In experiments on BaTe (Fm-3m), a = 6.986 Å (NaCl type). vdW-DF2 predicts that rock-salt barium monotelluride has a unit-cell edge length a of 7.211 Å.
Measurements on YTaO4 (P2/c) find a = 5.109, c = 5.296 Å (powder, synchrotron X-ray diffraction, on the paper's own axes). DFT-LDA gives M'-type yttrium orthotantalate a unit-cell edge length a of 5.062 Å, a b-axis length of 5.348 Å, a lattice constant c of 5.240 Å and a unit cell parameter beta of 96.60 deg.
LAK gives filled skutterudite CeOs4P12 (remark: in its own antiferromagnetic order) a total magnetic moment per atom of 0.0 μB per atom.
In the lab, SrWO4 (I41/a) shows a refractive index of 1.8719 (at 589 nm, along c). r²SCAN gives scheelite strontium tungsten oxide (crystal structure from r2SCAN with D4 dispersion) (remark: of the electrons alone, at long wavelengths) a real part of the refractive index of 1.83 and a Δn of 0.00889.
In experiments on TiSe2 (P-3m1), the C33 is 39 GPa (trigonal, single crystal, inelastic neutron scattering), the C44 is 14.3 GPa and the C66 is 39 GPa (trigonal, single crystal, inelastic neutron scattering). r2SCAN+D3 predicts that 1T-titanium(IV) selenide has a C33 of 41.6 GPa, a C44 of 14.6 GPa and a C66 of 46.9 GPa.
GGA-PBE gives spinel ZnFe2O4 (space group Fd-3m) (remark: the highest polar mode's) an ωTO(Γ) of 464 cm⁻¹.
In the lab, NbFeSb (F-43m) shows a band gap of 0.51 eV (at an unstated temperature, from high-temperature transport measurements). vdW-DF2 gives niobium iron antimonide half-Heusler a calculated VBM–CBM gap of 0.6 eV.
Measurements on TiC (Fm-3m) find a volume of 10.13 Å³/atom (diffraction). r²SCAN predicts that cubic titanium(IV) carbide has a volume of 10 A^3/atom.
DFT-LDA predicts that Ni31Si12 (space group P321) has a total magnetic moment per atom of 0.0 μB per atom.
In the lab, Ag (Fm-3m) shows a volume of 16.87 Å³/atom (diffraction). optB88-vdW predicts that Ag (space group Fm-3m) has a volume of 18 A^3/atom.
AM05 gives Na3Li(SO4)2·6H2O (space group R3c, rhombohedral) a volume of 10 A^3/atom.
Experimentally, PbS (Fm-3m) has a zone-centre TO phonon of 67 cm⁻¹ (NaCl type, 77 K). HSE06+D3 gives galena (PbS) (space group Fm-3m) an ωTO(Γ) of 77.9 cm⁻¹.